Computed values

At the DFT (PBE) level, WMoN2 (space group No. 25) shows a bulk elastic modulus of 355 GPa.
According to DFT (PBE), SnGe4Si (space group P3m1) has a bulk elastic modulus of 57 GPa.
At the GFN1-xTB (tight binding) level, CuPt-ordered GaAlAs2 shows a bulk elastic modulus of 61 GPa.
At the r²SCAN+rVV10 level, MoRu2Al (space group No. 225) shows a bulk elastic modulus of 268 GPa.
Measurements on GeTe (R3m) find a bulk modulus of 36.7 GPa (resonant ultrasound spectroscopy at room temperature). According to DFT (LDA), gamma-GeTe (space group Pnma) has a bulk elastic modulus of 47 GPa.
At the GFN1-xTB (tight binding) level, Ti3GaN4 (space group No. 221) shows a bulk elastic modulus of 215 GPa.
According to DFT (PBEsol), SiGe (space group No. 8) has a bulk elastic modulus of 82 GPa.
According to PET-OMAD-S (machine-learned potential), AgCuAl3 (space group No. 8) has a bulk elastic modulus of 99 GPa.
At the DFT (r2SCAN) level, ZrPtSi (space group F-43m) shows a bulk elastic modulus of 166 GPa.
At the PET-OMAD-S (machine-learned potential) level, Mg3B5C (space group Amm2) shows a bulk elastic modulus of 163 GPa.
According to DFT (PBE), Pb2TiSnO6 (space group P4/mmm) has a bulk elastic modulus of 159 GPa.
In experiments on SiO2 (P41212), the bulk modulus is 11.5 GPa (α-cristobalite (cristobalite I)). At the SevenNet-l3i5 (machine-learned potential) level, low cristobalite (SiO2) shows a bulk elastic modulus of 16 GPa.
At the PET-OMat-S (machine-learned potential) level, MgVPI (space group No. 123) shows a bulk elastic modulus of 59 GPa.
At the PET-OMat-S+D3(BJ) (machine-learned potential) level, La2SSe2 (space group P-6m2) shows a bulk elastic modulus of 50 GPa.
According to PET-OMat-S (machine-learned potential), Li3AuCl4 (space group No. 139) has a bulk elastic modulus of 32 GPa.
According to PET-OMat-S (machine-learned potential), SnSi4Ge5 (space group No. 160) has a bulk elastic modulus of 64 GPa.